Computed values

MEAM (force field) run on CoAl7 (space group Pmmm, No. 47), +1% (001) biaxial strain finished: volume = 15.4 Å³ per atom
HSE06@PBE run on AsI3 (space group R-3, No. 148) finished: theoretical band gap = 2.85 eV; vs experiment: band gap 2.31 eV (90 K, indirect, optical absorption)
GGA-PBEsol run on Ta3Mo4 (space group C2/m) (remark: doubtful: it includes the strain energy of another functional's geometry) finished: formation energy = -0.17 eV per atom
GGA-PBE run on V2O3 (space group Ia-3, No. 206) finished: volume = 10.4 Å³ per atom; vs experiment: V2O3 (R-3c): volume 9.86 Å³/atom (diffraction)
GGA-PBEsol run on PdAu7 (space group Cmmm), -3% uniaxial strain along [100], other dimensions held (remark: doubtful) finished: energy relative to the unstrained cell = 11.29 meV/atom
HSE06@PBE run on NaCl-type LiBr, 1.5 GPa finished: theoretical smallest direct gap = 6.391 eV; vs experiment: LiBr (NaCl structure, Fm-3m) at ambient pressure: band gap 7.95 eV
HSE06@PBE run on GaAlO3 (space group P2_1, No. 4), uniaxially strained by +1.5% along [100], zero transverse strain finished: theoretical smallest direct gap = 5.095 eV; vs experiment: GaAlO3 (alloy, R-3c): band gap 6.45 eV (film, XPS energy-loss onset)
PET-OMat-S (machine-learned potential) run on rocksalt CdTe (space group Fm-3m, No. 225), under uniaxial strain of -1.5% in the [110] direction finished: energy relative to the unstrained cell = 0.973 meV/atom, uniaxial stress, positive in tension = -0.716 GPa
PET-OMat-S (machine-learned potential) run on cubic Laves phase SrIr2, under uniaxial strain of -3.6% in the [111] direction finished: energy relative to the unstrained cell = 10.39 meV/atom, uniaxial stress, positive in tension = -4.871 GPa
GGA-PBEsol run on ordered In0.5Ga0.5N (space group P3m1, No. 156), under uniaxial strain of +0.5% in the [0001] direction finished: mean transverse strain = -0.110 %
DFT-LDA run on B7N6P (space group I-4m2) (remark: doubtful: it includes the strain energy of another functional's geometry) finished: formation energy = -1.42 eV per atom
PET-OMat-S (machine-learned potential) run on Mg2PdZn (space group P4/mmm, No. 123), under uniaxial strain of -0.5% in the [001] direction (remark: without LO-TO splitting) finished: highest zone-center phonon = 280 cm⁻¹
r²SCAN+D3(BJ) run on ordered InTe0.5Se0.5 (space group P-6m2, No. 187), +4.5% (0001) biaxial strain finished: lattice constant a = 4.360 Å, lattice constant c = 33.64 Å, density = 5.233 g/cm³, mean distance to the nearest neighbour = 2.778 Å, shortest distance from Te to its first shell of neighbours = 2.854 Å, longest distance from Te to its first shell of neighbours = 2.856 Å
GGA-PBE run on Mg2Hg4S3Te3 (space group P3m1, No. 156) (remark: doubtful: it includes the strain energy of another functional's geometry) finished: formation energy = -0.50 eV per atom
GGA-PBE run on alpha-quartz SiO2 (space group P3121), +1% biaxial strain in the (0001) plane finished: lowest optical phonon at the zone centre (negative if imaginary) = 105.3 cm⁻¹
GGA-PBE run on ordered Mg0.5Cd0.5S (space group R3m, No. 160) finished: formation energy = -1.04 eV per atom
LDA (VWN) run on Sc2BiO4I (space group P4/mmm, No. 123) finished: electron effective mass = 0.86 electron masses
r²SCAN+D3(BJ) run on H2CdO2 (space group P-3m1), -1% biaxial strain in the (0001) plane finished: volume = 9.6 Å³ per atom; vs experiment: unstrained H2CdO2 (Cm): volume 9.85 Å³/atom (diffraction)
AM05 run on hexagonal Ni2In (space group P63/mmc) finished: volume = 13.4 Å³ per atom; vs experiment: volume 13.56 Å³/atom (diffraction)
GGA-PBEsol run on InSc3Al2N6 (space group P3m1, No. 156), at the lattice parameters of InGa3Al2N6 finished: mean distance to the nearest neighbour = 1.929 Å, mean distance from the Sc site to its 4 nearest neighbours = 1.994 Å
GGA-PBEsol run on AuAg2Bi2 (space group Cmce, No. 64) finished: volume = 22.6 Å³ per atom
HSE06@PBE run on AgAlSeTe (space group Cc, No. 9), -3.6% (001) biaxial strain finished: theoretical smallest direct gap = 2.000 eV
DFT-LDA run on WPF (space group P-6m2) finished: density of states within about 0.2 eV of the Fermi level = 0.948 states/eV per atom
PW91 run on rutile NbO2 (space group P42/mnm) (remark: doubtful: it includes the strain energy of another functional's geometry) finished: formation energy = -2.61 eV per atom; vs experiment: formation enthalpy -2.759 eV/atom (tetragonal, TiO2 type, 298 K)